Q: What does DFT-HSE06 give for the (001) surface of Ba3SiO in Pnma (3.7 Å film)?
A: The mean NN distance is 2.705 angstrom, the slab thickness d between the centres of the outermost atoms is 2.207 angstrom and the shortest interatomic distance is 2.508 angstrom.

Task: estimate the HSE12 result for the (110) surface plane of Ba<sub>2</sub>Sn<sub>3</sub>O<sub>8</sub> in C2/m (slab thickness = 17.1 Å).
Answer: calculated E<sub>g</sub> (direct) 4.155 eV

Task: estimate the PET-MAD-S 1.6 (machine-learned potential) result for the (010) surface plane of Y<sub>8</sub>Zn<sub>2</sub>In in C2/m (slab thickness = 7.7 Å).
Answer: surface formation energy 1.02 J/m^2

As measured, TiO2 (rutile, P42/mnm) has a mean surface energy of 2.2 J/m² (calorimetry).
Task: estimate the SevenNet-l3i5 (machine-learned potential) result for the (001) surface plane of rutile TiO<sub>2</sub> in P4<sub>2</sub>/mnm (slab thickness = 5.9 Å).
Answer: surface formation energy 0.90 J/m^2

Task: estimate the DFT-PBEsol result for a neutral Te-on-S antisite (TeS) (site 3 of 3) in a sheet of ordered HfS<sub>1.5</sub>Te<sub>0.5</sub> (36-atom supercell) (remark: doubtful).
Answer: workfunction 4.98 eV

Task: estimate the DFT-HSE06 result for ordered Sr<sub>0.25</sub>Ca<sub>1.75</sub>NH in R3m.
Answer: volume per atom 16.4 Å3/atom

Task: estimate the DFT-HSE06 result for IrBi2(001) in C2/m (17.5 Å thick film).
Answer: electronic DOS in a window of about ±0.2 eV centered on the Fermi energy 0.433 states/eV per atom

Q: What does DFT-r2SCAN give for Y substituting for Ca in Ca2PtAu in Fm-3m (1 in 16)?
A: The a is 7.070 angstrom, the average nearest-neighbor distance at the 8-coordinate dopant site is 2.976 angstrom and the relative change in volume per atom is 0.115 %.

Q: What does MACE-MPA-0 (machine-learned potential) give for the (0001) surface plane of CrCo<sub>3</sub> in P6<sub>3</sub>/mmc (slab thickness = 3.9 Å)?
A: The surface formation energy is 2.23 J/m^2.

Task: estimate the rVV10 result for W2V2S5Se3 in P3m1.
Answer: electronic DOS in a window of about ±0.4 eV centered on the Fermi energy 0.247 states/eV per atom, electron spin polarization in an energy window around E<sub>F</sub> -36.47 %, Voigt–Reuss–Hill shear modulus 30.10 GPa, aggregate Young's modulus Y (VRH) 75.65 GPa, elastic modulus C<sub>11</sub> 179.5 GPa and elastic modulus C<sub>12</sub> 46.55 GPa

Q: What does DFT-HSE06 give for B<sub>7</sub>N<sub>5</sub>P<sub>2</sub> in R3m?
A: The electronic DOS in a window of about ±0.4 eV centered on the Fermi energy is 0.034 states/eV per atom.

Q: What does DFT-HSE06 give for CoTeBr in C2/m?
A: The calculated energy band gap is 1.34 eV.

Q: What does DFT-r2SCAN give for Sc<sub>8</sub>FeRu<sub>3</sub>Pd<sub>4</sub> in I4/mmm?
A: The ΔE<sub>f</sub> is -0.76 eV atom⁻¹.

Q: What does DFT-HSE06 give for CoNiCu3 in I4mm (remark: doubtful: the cells may be in different spin or electronic states, so their differences needn't come from the stated change)?
A: The electronic DOS in a window of about ±0.2 eV centered on the Fermi energy is 0.346 states/eV per atom, the electron spin polarization in an energy window around E<sub>F</sub> is -37.40 % and the largest local magnetic moment (spin contribution) is 2.176 μ_B.

Task: estimate the HISS result for V<sub>2</sub>Pd in Fd-3m.
Answer: electronic DOS in a window of about ±0.4 eV centered on the Fermi energy 0.582 states/eV per atom

Task: estimate the DFT-r2SCAN result for the (010) surface plane of ordered ZnSe<sub>0.2</sub>Te<sub>0.8</sub> in Cm (slab thickness = 4.2 Å).
Answer: mean NN distance 2.496 angstrom, slab thickness d between the centres of the outermost atoms 2.788 angstrom and shortest interatomic distance 2.374 angstrom

Task: estimate the DFT-HSE06 result for a slab model of the (100) surface of HfTi<sub>2</sub>Al<sub>2</sub> (thickness t ≈ 7 Å (ordered-cell indices)).
Answer: workfunction 3.94 eV

Q: What does DFT-PBEsol give for Ni substituting for Ir in RuIr3 in P63/mmc (1 in 18)?
A: The electronic DOS in a window of about ±0.4 eV centered on the Fermi energy is 1.111 states/eV per atom.

Q: What does PET-OMat-S (machine-learned potential) give for Hg substituting for Zn (site 2 of 2) in La4Zn3Si5 in P-6m2 (1 in 9)?
A: The substitution energy is 0.48 eV.

Q: What does DFT-r2SCAN give for a neutral Pd vacancy (VPd) in Li<sub>2</sub>PdSb in F-43m (supercell size: 32 atoms, reference: pure elements)?
A: The defect formation enthalpy ΔH<sub>f</sub> is 1.39 eV.

Measurements on undoped SrCu2O2 (I41/amd) find a band gap of 3.3 eV.
Q: What does DFT-HSE06 give for a substitutional Rb impurity at the Sr site (RbSr) in SrCu<sub>2</sub>O<sub>2</sub> in I4<sub>1</sub>/amd (1 in every 6 substituted)?
A: The calculated maximum gap around the Fermi energy is 2.265 eV, the calculated energy separation between the highest filled and lowest empty states is 0.702 eV, the total spin magnetic moment of the cell is 1 μ_B and the largest local magnetic moment (spin contribution) is 0.195 μ_B.

Q: What does HSEsol give for a substitutional In impurity at the Ag site (InAg) (site 3 of 3) in Ag<sub>3</sub>Cu<sub>3</sub>Al in R3m (1 in every 12 substituted)?
A: The electronic DOS in a window of about ±0.4 eV centered on the Fermi energy is 0.236 states/eV per atom.

Q: What does DFT-PBEsol give for the (101) surface of Ta4VMn5 in P4/mmm (5.9 Å film)?
A: The electronic DOS in a window of about ±0.2 eV centered on the Fermi energy is 0.988 states/eV per atom.

Q: What does DFT-r2SCAN give for a substitutional vanadium impurity at the W site in Nb<sub>3</sub>WMo<sub>4</sub> in P4/mmm (1 in every 4 substituted)?
A: The a is 3.197 angstrom, the c is 12.81 angstrom, the average nearest-neighbor distance at the 8-coordinate dopant site is 2.729 angstrom and the relative change in volume per atom is -0.486 %.

Task: estimate the DFT (LDA) result for neutral Cu in an interstitial position (Cu<sub>i</sub>) in Na<sub>2</sub>MnSnSe<sub>4</sub> in P-4 (supercell size: 32 atoms, reference: pure elements) (remark: doubtful: it includes the strain energy of another functional's geometry).
Answer: defect formation enthalpy ΔH<sub>f</sub> 1.02 eV

Q: What does DFT-r2SCAN give for a neutral Bi vacancy (VBi) in Ba<sub>5</sub>Sn<sub>2</sub>Bi in I4/mcm (supercell size: 32 atoms, reference: pure elements)?
A: The defect formation enthalpy ΔH<sub>f</sub> is 3.56 eV.

Q: What does rVV10 give for a two-dimensional (2D) nanosheet of In<sub>2</sub>S<sub>3</sub> in Pbam (2 ML)?
A: The EA is 5.09 eV.

Q: What does DFT-r2SCAN give for neutral H in an interstitial position (H<sub>i</sub>) in Nb<sub>2</sub>IrRh in P4/mmm (supercell size: 32 atoms, reference: pure elements)?
A: The defect formation enthalpy ΔH<sub>f</sub> is 0.00 eV.

Q: What does r2SCAN+D3(BJ) give for Sn3S4Se2 in P3m1?
A: The a is 3.714 angstrom and the c is 18.20 angstrom.

Q: What does HISS give for a slab model of the (100) surface of Ba<sub>2</sub>TiSe<sub>4</sub> (thickness t ≈ 7 Å (ordered-cell indices))?
A: The calculated E<sub>g</sub> (direct) is 0.936 eV.

Task: estimate the DFT-PBEsol result for Y<sub>2</sub>Hf<sub>4</sub>C<sub>3</sub>N<sub>3</sub> in P2/m.
Answer: electronic DOS in a window of about ±0.4 eV centered on the Fermi energy 0.166 states/eV per atom

Q: What does DFT-r2SCAN give for ordered CaRhSi<sub>0.5</sub>Ge<sub>0.5</sub>N in P2<sub>1</sub>/m?
A: The volume per atom is 16.1 Å3/atom.